orthorhombic magnesium molybdate [#63]
functional: LDA+U
calculated VBM–CBM gap: 4.20 eV
lab value: MgMoO4 (C2/m): band gap 4.97 eV (single crystal, optical absorption edge)

trigonal intermetallic Cd3Ga2 [#164], lattice parameters set to Ag3Ga2 values
functional: r²SCAN
lowest optical phonon frequency at Γ (imaginary shown as negative): 40.71 cm⁻¹

tetragonal intermetallic V2Sn [#139]
functional: LDA
calculated VBM–CBM gap: 0.00 eV

tetragonal intermetallic Ti3Cu2 [#139], under an applied pressure of 8 GPa
functional: r²SCAN
lowest optical phonon frequency at Γ (imaginary shown as negative): 162.8 cm⁻¹

rhombohedral InAl4As4Sb [#160]
functional: PBEsol
bulk modulus: 64 GPa

cubic RhPS [#198]
functional: LDA
formation energy: -0.93 eV atom⁻¹

Rb2NaGaI4 [P2/m], at 2 GPa
functional: PBEsol
lowest optical phonon frequency at Γ (imaginary shown as negative): 21.94 cm⁻¹
one-third of the trace of the high-frequency dielectric tensor: 4.156
static refractive index n(0) averaged over directions: 2.039

Mg3ZnSe4 [P4/mmm]
functional: LAK
conduction-band effective mass: 0.27 mₑ

MgZn3Te4 [P3m1]
functional: evGW0@r2SCAN
calculated minimum direct band gap: 2.669 eV
lab value: MgZn3Te4 (alloy, F-43m): band gap 2.4 eV (UV-vis-NIR transmittance)

tetragonal ZnBeSi2As4 [#82]
functional: r2SCAN+rVV10
formation energy: -0.27 eV atom⁻¹

Sc2Rh4CuPtB2 [I4/mmm]
functional: PET-MAD-S 1.6 (machine-learned potential)
arithmetic mean of the Voigt and Reuss shear moduli: 68.41 GPa
Hill-averaged Young's modulus: 182.7 GPa
ω_max(Γ) of the simulation cell: 732.2 cm⁻¹
Poisson's ratio (Hill): 0.336

orthorhombic PdSbAs [#31], (001) biaxial strain, ε = +1.6%
functional: HISS
remark: without LO-TO splitting
maximum zone-center phonon frequency (no LO-TO splitting): 238 cm⁻¹

YRu2Ga2C [P4/mmm]
functional: PBEsol
stiffness matrix element C33: 261.2 GPa
stiffness matrix element C44: 67.34 GPa
Poisson's ratio (Hill): 0.267
longitudinal wave speed c_L in a polycrystal: 6.141 km/s
polycrystalline transverse sound velocity: 3.462 km/s
elastic Debye temperature θ_D: 465.3 K

Rb4MgP2 [R-3m]
functional: r2SCAN+SOC
reciprocal of the direction-averaged inverse hole effective mass: 2.450 mₑ

rock-salt InN [Fm-3m], -3% uniaxial strain along [110]
functional: SevenNet-l3i5 (machine-learned potential)
mean atomic volume: 12.9 A^3/atom
lab value: unstrained InN (P63mc): volume 15.39 Å³/atom (diffraction)

Nb5Ru3 [P4/mmm]
functional: HSE06
density of states within about 0.2 eV of the Fermi energy: 0.737 states/eV per atom

Al2SiGeTe6 [Cm]
functional: LDA
conduction-band effective mass: 0.37 mₑ

CaLaNi2Si4 [Amm2], at 6 GPa
functional: PBEsol
density of states within about 0.2 eV of the Fermi energy: 0.410 states/eV per atom

monoclinic Zn3Ga3Sb2AsS3 [#8]
functional: PET-OMat-S (machine-learned potential)
formation energy: -0.43 eV atom⁻¹

rhombohedral intermetallic CaPdCuGa [#160]
functional: PET-OMAD-S (machine-learned potential)
remark: without LO-TO splitting
maximum zone-center phonon frequency (no LO-TO splitting): 218 cm⁻¹

Zn2CdHgS3Se [Amm2], +1.5% biaxial strain in the (100) plane
functional: HSE06
remark: without LO-TO splitting
maximum zone-center phonon frequency (no LO-TO splitting): 293 cm⁻¹

hexagonal intermetallic Lu2Mg [#194], lattice parameters set to Lu2In values
functional: optB88-vdW
density of states within about 0.2 eV of the Fermi energy: 1.198 states/eV per atom

rhombohedral intermetallic PtFe3 [#166]
functional: PBEsol
mean atomic volume: 12.6 A^3/atom
lab value: PtFe3 (Pm-3m): volume 14.49 Å³/atom (diffraction)

trigonal barium aluminum indium oxide Ba2AlIn3O8 [#143]
functional: MACE-MPA-0 (machine-learned potential)
remark: doubtful: the cell and its end members may not have kept one structure
excess enthalpy over a mechanical mixture of P6322 BaAl2O4 and P6322 BaIn2O4: 7.917 meV atom⁻¹

orthorhombic barium yttrium silver selenide BaYAgSe3 [#63], lattice parameters set to BaYAgTe3 values
functional: r²SCAN
calculated VBM–CBM gap: 1.89 eV

Pt2NiCuAl2 [R3m], +4.5% shear strain between [1-100] and [11-20]
functional: r²SCAN
lowest optical phonon frequency at Γ (imaginary shown as negative): 63.73 cm⁻¹

monoclinic ordered Sn2.5Ge0.5C2 [#8]
functional: PET-OMAD-S (machine-learned potential)
elastic Debye temperature θ_D: 383.6 K

AlB2-type magnesium diboride [#191]
functional: LDA
elastic Debye temperature θ_D: 1064 K
lab value: Debye temperature 1050 K (calorimetric, specific heat)

monoclinic zinc pyroarsenate [#12]
functional: PET-OMat-S (machine-learned potential)
remark: without LO-TO splitting
maximum zone-center phonon frequency (no LO-TO splitting): 922 cm⁻¹

cubic sodium selenoantimonate [#217]
functional: PBEsol
mean atomic volume: 25.3 A^3/atom
lab value: volume 26.38 Å³/atom (diffraction)

tetragonal strontium beryllium arsenide SrBe2As2 [#139]
functional: HSE06
lattice parameter a: 3.782 angstrom
cell length c: 12.87 angstrom
D_calc: 4.610 g/cc
average nearest-neighbor distance ⟨d_NN⟩: 2.507 angstrom

BaSr2As2 [P-3m1]
functional: PBEsol
mean atomic volume: 35.0 A^3/atom